crystal; space group; system; functional; remark; result; measured
HfZrO4; P-4m2; +0.5% biaxial strain in the (001) plane; DFT-PBEsol; -; "E_strained − E_unstrained 0.887 meV per atom; direction-averaged in-plane stress σ_ip (positive for tension) 2.920 GPa"; -
CaAl2ZrO6; Imm2; -; DFT (LDA); doubtful: it includes the strain energy of another functional's geometry; heat of formation -3.6 eV/atom; -
ZrMoSi; P-62m; -; MACE-MPA-0 (machine-learned potential); -; heat of formation -0.7 eV/atom; -
InScO3; P63/mmc; +0.75% biaxial strain in the (0001) plane; MACE-MPA-0 (machine-learned potential); -; "E_strained − E_unstrained 1.404 meV per atom; direction-averaged in-plane stress σ_ip (positive for tension) 2.244 GPa"; -
LaLuSc2O6; I-42m; -; MACE-MPA-0 (machine-learned potential); -; lowest optical phonon frequency at Γ (imaginary shown as negative) -217.2 cm-1; -
Sn3SiC4; P-43m; -0.8% biaxial strain in the (001) plane; DFT (LDA); -; "direction-averaged hole mass m_h (harmonic mean) 0.497 m_e; E_strained − E_unstrained 1.525 meV per atom; direction-averaged in-plane stress σ_ip (positive for tension) -2.208 GPa"; -
CrTi2VC4; C2/m; -0.8% biaxial strain in the (100) plane; DFT-PBEsol; -; mean atomic volume 9 Å³/atom; -
GeSc4Te7; P-3m1; -; DFT-PBE; -; direction-averaged hole mass m_h (harmonic mean) 0.388 m_e; -
Ba2TiNbO6; P4/mmm; +2% biaxial strain in the (001) plane; optB88-vdW; -; "density of states N(E) averaged over approximately E_F ± 0.2 eV 0.234 states/eV per atom; E_strained − E_unstrained 10.55 meV per atom; direction-averaged in-plane stress σ_ip (positive for tension) 6.390 GPa"; -
SnVN2F2; Pm; -; DFT-PBEsol; -; calculated E_gap 0.0 eV; -
Hf2ZrTiO8; P-42m; -; DFT-PBE; -; calculated lowest direct bandgap 3.368 eV; -
AgIn2; R3m; +1.5% uniaxial strain along [11-20]; DFT-PBE; doubtful: the cells may differ in a second way, such as a distortion that only some of them made, so their differences needn't come from the stated change; mean transverse strain ε_trans -0.336 %; -
sudburyite (PdSb); P63/mmc; on the lattice of TiSb; DFT-PBEsol; -; "density of states N(E) averaged over approximately E_F ± 0.2 eV 0.464 states/eV per atom; average v_F 8.187 10⁵ m/s"; -
WS3; Pm-3m; -; DFT-PBEsol; -; "single-crystal elastic constant C44 20.22 GPa; Poisson's ratio ν_H in the Hill approximation 0.324; isotropic aggregate V_P 5.838 km s⁻¹; transverse acoustic velocity v_T in polycrystalline form 2.980 km s⁻¹; θ_D from elastic constants 340.1 K"; -
NaSi; I41/acd; -; DFT-PBE; -; mean atomic volume 32 Å³/atom; NaSi (C2/c): volume 24.23 Å³/atom (293 K, diffraction)
Sn3Si3C4Ge2; P3m1; -; DFT-PBE; -; density of states N(E) averaged over approximately E_F ± 0.4 eV 0.141 states/eV per atom; -
Ta4NbW3C4; Pm; -; r²SCAN+rVV10; doubtful: it includes the strain energy of another functional's geometry; heat of formation -0.5 eV/atom; -
SnSi5C6; P3m1; +1.5% biaxial strain in the (10-10) plane; DFT-PBEsol; -; "E_strained − E_unstrained 7.466 meV per atom; direction-averaged in-plane stress σ_ip (positive for tension) 7.018 GPa"; -
GaAlN2; P3m1; -3% biaxial strain in the (0001) plane; DFT-PBE; -; strain component in the direction normal to (0001) 1.407 %; -
C54 TiGe2; -; -; PW91; -; density of states N(E) averaged over approximately E_F ± 0.2 eV 0.357 states/eV per atom; -
BaSrCr2O6; Fm-3m; on the lattice of BaSrMo2O6; DFT-PBE; -; total magnetic moment per atom 0.4 μB per atom; -
6H-SiC; -; started as P63mc (form 1); DFT-PBEsol; -; "ρ_calc 3.221 g/cm3; mean distance to the closest neighbouring atom 1.885 Å; a-axis lattice constant 3.079 Å; length of lattice vector c 15.11 Å; minimum distance from Si to any other atom 1.884 Å"; density 3.2 g/cm³ (α (6H)), a = 3.082, c = 15.112 Å (α)
WReSnSe6; Cm; +2% biaxial strain in the (001) plane, other dimensions held; PBE+D3(BJ); doubtful; density of states N(E) averaged over approximately E_F ± 0.2 eV 0.351 states/eV per atom; -
ZrAl2Sn; Pmm2; -1% uniaxial strain along [100]; DFT-PBE; -; "a-axis lattice constant 3.046 Å; b lattice parameter 5.087 Å; length of lattice vector c 5.193 Å; ρ_calc 5.446 g/cm3; d_max from Al to its first coordination shell 3.109 Å; mean transverse strain ε_trans 0.254 %"; -